Computed values

Pd₉AgBi₂ in P4/mmm, under 8 GPa | DFT-r2SCAN | lattice parameter a: 3.994 Å | c: 11.92 Å | crystallographic density Dx: 12.96 g/cm3 | mean distance to the closest neighbouring atom: 2.783 Å | shortest bond length from Bi to its first coordination sphere: 2.780 Å | longest Bi bond length in the first coordination shell: 2.903 Å
CuZnAs in P6₃mc | DFT-PBEsol | lattice parameter a: 4.131 Å | c: 7.123 Å | crystallographic density Dx: 6.430 g/cm3 | mean distance to the closest neighbouring atom: 2.410 Å
MgPb₃S₄ in C2/m, biaxial ε∥ = -1%, (001) plane | DFT-HSE06 | lattice parameter a: 13.43 Å | b: 4.036 Å | c: 7.249 Å | crystallographic density Dx: 6.668 g/cm3 | mean distance to the closest neighbouring atom: 2.730 Å | shortest bond length from Mg to its first coordination sphere: 2.650 Å
Fe₂CoNi in P6̄m2 | DFT-PBEsol | lattice parameter a: 2.469 Å | c: 8.097 Å | crystallographic density Dx: 8.908 g/cm3 | mean distance to the closest neighbouring atom: 2.469 Å
BiMoN₃ in Ama2 | DFT-HSE06 | lattice parameter a: 3.762 Å | b: 14.39 Å | c: 5.700 Å | crystallographic density Dx: 7.465 g/cm3 | mean distance to the closest neighbouring atom: 1.932 Å | shortest bond length from N to its first coordination sphere: 1.771 Å
CoNiSi₂ in P2₁ | DFT-r2SCAN | lattice parameter a: 4.411 Å | b: 4.416 Å | c: 4.419 Å | crystallographic density Dx: 6.706 g/cm3 | mean distance to the closest neighbouring atom: 2.312 Å | lattice angle β of the conventional cell: 90.25 degrees
Ca₂MgO₂I₂ in C2/m | DFT-r2SCAN (remark: doubtful: two programs disagree under PBEsol) | lattice parameter a: 11.74 Å
Ag₄SiGeS₆ in P1, ε_[100] = +1%, uniaxial | DFT-r2SCAN | lattice parameter a: 6.593 Å | b: 6.665 Å | c: 6.979 Å | crystallographic density Dx: 4.618 g/cm3 | mean distance to the closest neighbouring atom: 2.268 Å | shortest bond length from S to its first coordination sphere: 2.079 Å
SO2 in Aea2, at 1.5 GPa | HSE06+D3 | lattice parameter a: 5.856 Å | b: 5.722 Å | c: 5.914 Å | crystallographic density Dx: 2.147 g/cm3 | mean distance to the closest neighbouring atom: 1.423 Å | shortest bond length from S to its first coordination sphere: 1.423 Å; vs expt.: SO2 (Aea2): a = 6.07, b = 5.94, c = 6.14 Å (143 K, diffraction, on the paper's own axes); SO2 (phase not stated) at ambient pressure: density = 1.928 g/cm³ (82 K)
TiSn3S6Se2 in C2 | DFT-PBEsol | lattice parameter a: 12.46 Å | b: 7.330 Å | c: 7.312 Å | crystallographic density Dx: 4.517 g/cm3 | mean distance to the closest neighbouring atom: 2.502 Å | lattice angle β of the conventional cell: 123.9 degrees
C₁₆H₁₆N₂S₄ in P1̄ | r2SCAN+D3(BJ) | lattice parameter a: 5.839 Å | b: 8.067 Å | c: 9.128 Å | crystallographic density Dx: 1.509 g/cm3 | mean distance to the closest neighbouring atom: 1.200 Å
ZrTi₂PdSi₄ in Pm, biaxial ε∥ = +2.4%, (010) plane | DFT-r2SCAN | lattice parameter a: 5.295 Å | b: 3.625 Å | c: 6.691 Å | crystallographic density Dx: 5.263 g/cm3 | mean distance to the closest neighbouring atom: 2.541 Å | shortest bond length from Ti to its first coordination sphere: 2.573 Å
Co4PtPd2Ni3 in P4mm, at 20 GPa | DFT-PBEsol | lattice parameter a: 2.527 Å | c: 17.28 Å | crystallographic density Dx: 12.34 g/cm3 | mean distance to the closest neighbouring atom: 2.425 Å | shortest bond length from Pt to its first coordination sphere: 2.527 Å | longest Pt bond length in the first coordination shell: 2.749 Å
chalcopyrite zinc germanium arsenide | DFT-HSE06 | lattice parameter a: 5.694 Å | c: 11.21 Å | crystallographic density Dx: 5.261 g/cm3 | mean distance to the closest neighbouring atom: 2.446 Å | shortest bond length from As to its first coordination sphere: 2.440 Å | longest As bond length in the first coordination shell: 2.466 Å; vs expt.: a = 5.67, c = 11.14 Å (chalcopyrite), density = 5.32 g/cm³ (chalcopyrite)
Ca₂FeO₃Cl in P4/nmm, biaxial ε∥ = -2%, (001) plane | DFT-r2SCAN | lattice parameter a: 3.759 Å | c: 14.08 Å | crystallographic density Dx: 3.663 g/cm3 | mean distance to the closest neighbouring atom: 2.171 Å | shortest bond length from O to its first coordination sphere: 1.896 Å | longest O bond length in the first coordination shell: 1.911 Å; vs expt.: unstrained Ca2FeO3Cl (P4/nmm): a = 3.839, c = 13.673 Å
cubic perovskite BaNbO3 in Pm-3m, at 2 GPa | DFT-r2SCAN | lattice parameter a: 4.085 Å | crystallographic density Dx: 6.777 g/cm3 | mean distance to the closest neighbouring atom: 2.212 Å | average distance from the Nb site to its 6 nearest neighbors: 2.043 Å; vs expt.: BaNbO3 (perovskite, Pm-3m) at ambient pressure: a = 4.093 Å (second of two samples, powder diffraction)
In₂NP in P3m1, P3m1 ordering, 25% unlike pairs | DFT-r2SCAN | lattice parameter a: 3.853 Å | c: 12.65 Å | crystallographic density Dx: 5.608 g/cm3 | mean distance to the closest neighbouring atom: 2.294 Å
CaIrO3-type alumina in Cmcm, under 4.5 GPa | DFT-HSE06 | lattice parameter a: 2.636 Å | b: 8.787 Å | c: 6.881 Å | crystallographic density Dx: 4.249 g/cm3 | mean distance to the closest neighbouring atom: 1.855 Å | shortest bond length from Al to its first coordination sphere: 1.854 Å; vs expt.: Al2O3 (phase not stated) at ambient pressure: density = 4 g/cm³ (fibre)
CrCu3 in Pmmn, +2% biaxial strain in the (001) plane | DFT-PBEsol | lattice parameter a: 4.274 Å | b: 5.340 Å | c: 4.342 Å | crystallographic density Dx: 8.132 g/cm3 | mean distance to the closest neighbouring atom: 2.513 Å | shortest bond length from Cu to its first coordination sphere: 2.504 Å
Cs₂CoSeSF in Cm, ε_[112̄0] = +1%, uniaxial | DFT-HSE06 | lattice parameter a: 6.522 Å | b: 3.742 Å | c: 11.50 Å | crystallographic density Dx: 5.383 g/cm3 | mean distance to the closest neighbouring atom: 2.662 Å | shortest bond length from Co to its first coordination sphere: 2.402 Å
ScAg₂O₄ in I4₁/a, ε_[001] = -1.5%, uniaxial | DFT-r2SCAN | lattice parameter a: 5.771 Å | c: 9.665 Å | crystallographic density Dx: 6.699 g/cm3 | mean distance to the closest neighbouring atom: 2.091 Å | shortest bond length from O to its first coordination sphere: 2.067 Å | longest O bond length in the first coordination shell: 2.302 Å
KGaSnS₄ in I4̄ | DFT-r2SCAN | lattice parameter a: 6.772 Å | c: 8.667 Å | crystallographic density Dx: 2.973 g/cm3 | mean distance to the closest neighbouring atom: 2.426 Å; vs expt.: KGaSnS4 (cubic, Pa-3): density = 3.19 g/cm³ (X-ray density)
Nb₃MoRu₂ in P4/mmm, ε_[001] = -0.75%, uniaxial | DFT-r2SCAN | lattice parameter a: 3.195 Å | c: 9.434 Å | crystallographic density Dx: 9.945 g/cm3 | mean distance to the closest neighbouring atom: 2.729 Å | shortest bond length from Mo to its first coordination sphere: 2.735 Å | longest Mo bond length in the first coordination shell: 2.735 Å
RuGaF₆ in R3̄ | DFT-r2SCAN | lattice parameter a: 4.954 Å | c: 13.42 Å | crystallographic density Dx: 4.972 g/cm3
YbPd₂ in Fd3̄m | DFT-r2SCAN (remark: doubtful: two programs disagree under PBEsol) | lattice parameter a: 7.569 Å | mean distance to the closest neighbouring atom: 2.830 Å
Ce₂CuRuSi₂ in P4̄m2, biaxial ε∥ = +1.5%, (001) plane | DFT-PBEsol | lattice parameter a: 4.117 Å | c: 6.648 Å | crystallographic density Dx: 7.382 g/cm3 | mean distance to the closest neighbouring atom: 2.643 Å | shortest bond length from Si to its first coordination sphere: 2.447 Å | longest Si bond length in the first coordination shell: 2.447 Å
Hf₂S₂SeTe in Cm, under 2 GPa | r2SCAN+D3(BJ) | lattice parameter a: 13.57 Å | b: 3.702 Å | c: 6.385 Å | crystallographic density Dx: 7.236 g/cm3 | mean distance to the closest neighbouring atom: 2.592 Å | shortest bond length from Te to its first coordination sphere: 2.852 Å
Mg₃SnSi₂O₈ in C2/m, biaxial ε∥ = -1%, (100) plane | DFT-HSE06 | lattice parameter a: 11.95 Å | b: 5.768 Å | c: 4.902 Å | crystallographic density Dx: 3.708 g/cm3 | mean distance to the closest neighbouring atom: 1.773 Å | shortest bond length from O to its first coordination sphere: 1.621 Å
Ba4PtSI2 in P2/m | DFT-r2SCAN | lattice parameter a: 8.086 Å | b: 4.616 Å | c: 8.763 Å | crystallographic density Dx: 5.438 g/cm3 | lattice angle β of the conventional cell: 105.8 degrees
YFeB in P4/nmm | DFT-PBEsol | lattice parameter a: 3.525 Å | c: 7.512 Å | crystallographic density Dx: 5.535 g/cm3 | mean distance to the closest neighbouring atom: 2.278 Å | shortest bond length from Y to its first coordination sphere: 2.806 Å | longest Y bond length in the first coordination shell: 2.870 Å
HP1-silicon disulfide | HSE06+D3 | lattice parameter a: 6.399 Å | b: 7.884 Å | c: 5.863 Å | crystallographic density Dx: 2.133 g/cm3 | mean distance to the closest neighbouring atom: 2.123 Å | lattice angle β of the conventional cell: 103.9 degrees; vs expt.: SiS2 (orthorhombic, Ibam): density = 2.04 g/cm³
La₃Ta₂N₅O₂ in I4/mmm | DFT-r2SCAN | lattice parameter a: 4.072 Å | c: 20.65 Å | crystallographic density Dx: 8.539 g/cm3 | mean distance to the closest neighbouring atom: 2.181 Å